DFT results

PET-OMat-S (machine-learned potential) gives CsTlF$_2$ (No. 123) a mean atomic volume of 25.8 Å³/atom.
PBE gives NiAl$_5$ (No. 12) a N(E) within ~0.2 eV of E$_F$ of 0.383 states/eV per atom.
PBE gives Cr$_5$Te$_8$ (No. 164) a mean atomic volume of 25.5 Å³/atom.
PBE predicts that DyCoB4 (Pbam) has a formation enthalpy of -0.59 eV/atom.
PET-OMat-S+D3(BJ) (machine-learned potential) gives LuScB$_2$S$_6$ (No. 148) a formation enthalpy of -1.23 eV/atom.
r2SCAN predicts that YInBN3 (C2/m) has a N(E) within ~0.4 eV of E$_F$ of 0.036 states/eV per atom.
PBEsol gives CdCoO3 (P4/mmm) (at 2 GPa) a net magnetization of 0.47 μ_B/atom.
PET-OMat-S (machine-learned potential) gives manganese sulfide (No. 194) a formation enthalpy of -0.53 eV/atom. Experiment gives MnS (amorphous) a formation enthalpy of -1.108 eV/atom (298 K, pink precipitate).
SevenNet-l3i5 (machine-learned potential) gives Pt2Ni6GeSi3 (Pm) (remark: doubtful: it relaxed to a cell whose proportions differ from the given one's by over 8%) a G$_{Hill}$ of 34.47 GPa, an E$_{Hill}$ of 97.00 GPa, a ν$_H$ of 0.407, an isotropic aggregate V$_P$ of 4.690 km/s, an isotropic aggregate V$_S$ of 1.857 km/s and a Debye characteristic temperature from elastic data of 270.3 K.
PBEsol predicts that Cs$_3$CdBr$_5$ (No. 140) (with the lattice vectors of Cs$_3$ZnBr$_5$) has a calculated E$_g$^dir of 3.155 eV.
GFN1-xTB (tight binding) predicts that hexagonal-diamond germanium (No. 194) (uniaxial strain ∥ [11$\bar{2}$0]: -0.75%) has a lowest zone-center optical phonon frequency (negative if imaginary) of 48.76 cm-1.
r²SCAN+D3(BJ)+SOC predicts that Sr2Pt5Zn5 (Amm2) (remark: doubtful: it includes the strain energy of another functional's geometry) has a formation enthalpy of -0.65 eV/atom.
PBE predicts that GaAlO$_3$ (No. 8) (strained +2.4% in shear between [001] and [010]) has an electron band mass of 0.31 m_0.
PBE gives AuBi (No. 156) (with the lattice vectors of AuIn) a N(E) within ~0.4 eV of E$_F$ of 0.461 states/eV per atom.
r²SCAN+rVV10 gives 1T-nickel ditelluride (No. 164) a N(E) within ~0.2 eV of E$_F$ of 0.511 states/eV per atom and an average electron speed at the Fermi level of 5.875 10⁵ m/s.
r²SCAN+D3(BJ) gives tin monoxide (No. 64) (Cmc2₁ starting structure) a ρ$_{calc}$ of 6.284 g/cm^3, a mean nearest-neighbour (NN) spacing of 2.136 Å, a unit-cell edge length a of 4.504 Å, a b-axis lattice constant of 5.197 Å, a c of 12.17 Å and a minimum nearest-neighbour distance for Sn of 2.136 Å. In experiments on SnO (tetragonal, P4/nmm), the density is 6.39 g/cm³.
PET-OMAD-S (machine-learned potential) predicts that HfZr$_2$WC$_4$ (No. 8) has a bulk elastic modulus of 251 GPa.
PET-OMat-S (machine-learned potential) predicts that MnNi3F8 (P2/m) (-2.4% biaxial strain in the (001) plane) has a mean atomic volume of 11.8 Å³/atom.
PBE predicts that CaPbTi$_2$O$_6$ (No. 99) (uniaxial strain ∥ [110]: -0.75%) has a directional harmonic mean hole mass ⟨1/m$_h$*⟩⁻¹ of 0.538 m_0, a strain energy of 0.287 meV atom⁻¹ and a σ (uniaxial, tension positive) of -0.931 GPa.
LDA predicts that Si$_2$GeSn (No. 115) (+1.2% equibiaxial strain in (001)) has an out-of-plane strain ε$_⊥$ for the (001) orientation of -1.000 %.
LDA predicts that WNb (No. 65) has a lowest zone-center optical phonon frequency (negative if imaginary) of 170.8 cm-1.
LDA gives Sr$_2$HfZrO$_6$ (No. 225) (at 3 gigapascals) a mean atomic volume of 13.4 Å³/atom.
PET-OMAD-S (machine-learned potential) predicts that InBPAs (P3m1) (+1.6% biaxial strain in the (10-10) plane, other dimensions held) has a strain energy of 6.037 meV atom⁻¹ and a mean in-plane normal stress in the tension-positive convention of 3.140 GPa.
SevenNet-0+D3(BJ) (machine-learned potential) gives chromium(II) fluoride (No. 14) (remark: doubtful: it relaxed to a cell whose proportions differ from the given one's by over 8%) a mean atomic volume of 12.9 Å³/atom. In the lab, it shows a volume of 12.96 Å³/atom (diffraction).